Calculated properties

Within PBE, fluorite-type CoSi₂(111) surface (No. 225) (15.4 Å film) is found to have a work function of 5.11 eV. In experiments on CoSi2 (Fm-3m), the work function is 4.4 eV (approximate mid-value of reported values).
LaCo₂Ge (No. 166) was studied in PBEsol, where its density of states within about 0.4 eV of the Fermi level equals 0.975 states/eV per atom.
Within HSE06@PBE, a 2D sheet of ordered W₀.₅Mo₀.₅O₃ (No. 6) (2 layers) (remark: doubtful) is found to have an ionization potential of 9.96 eV.
Within PBEsol, neutral antisite In on the As sublattice in InAs (32-atom cell) is found to have a mean outward shift of the defect site's first shell of neighbours of 0.113 Å and a largest shift of a host atom of 0.113 Å.
Within PBEsol, Ca₂AuN (No. 63) is found to have a lattice constant a of 3.487 Å, a lattice constant b of 17.99 Å, a lattice constant c of 4.878 Å, a density of 6.320 g/cm³, a mean distance to the nearest neighbour of 2.492 Å and a mean distance from Au to its 13 nearest neighbours of 3.250 Å. Experiment gives Ca2AuN (Cmcm) a = 3.581, b = 18.064, c = 4.919 Å (diffraction, on the paper's own axes).
Neutral antisite Sb on the Bi sublattice (next to 4 Se and 2 Te) in a sheet of Bi₂InSbTe₃Se₃ (20-atom cell) was studied in r²SCAN+D3(BJ), where its calculated widest gap near the Fermi level equals 0.874 eV and its calculated gap between filled and empty levels equals 0.874 eV.
ordered CaSe₀.₅S₀.₅ (No. 123) was studied in vdW-DF-cx, where its shear modulus (Hill average) equals 38.76 GPa, its Young's modulus (Hill average) equals 94.47 GPa, its Poisson's ratio (Hill average) equals 0.219, its longitudinal speed of sound in a polycrystal equals 5.738 km/s, its transverse speed of sound in a polycrystal equals 3.443 km/s and its elastic Debye temperature equals 391.6 K.
MgCu₂O₃(010) surface (No. 59) (4.8 Å film) was studied in PBE, where its surface energy equals 1.25 J/m2.
TiSnSSe₃ (No. 6) was studied in PBE (remark: doubtful: it includes the strain energy of another functional's geometry), where its formation energy equals -0.69 eV/atom.
Within PBE+D3(BJ), a 2D sheet of rhombohedral Bi₂Se₃ (3 layers) is found to have an electron affinity of 5.10 eV.
As₂S₃ (No. 2) was studied in HSE06@PBE, where its calculated smallest direct gap equals 2.619 eV. Measurements on As2S3 (phase not stated) find a smallest direct gap of 2.9 eV (single crystal, optical absorption and reflectivity).
Within PBE, Li₂TaNbO₆ (No. 146) is found to have a lattice constant a of 5.187 Å, a lattice constant c of 13.96 Å, a density of 5.878 g/cm³, a mean distance to the nearest neighbour of 1.940 Å and a mean distance from Li to its 6 nearest neighbours of 2.178 Å.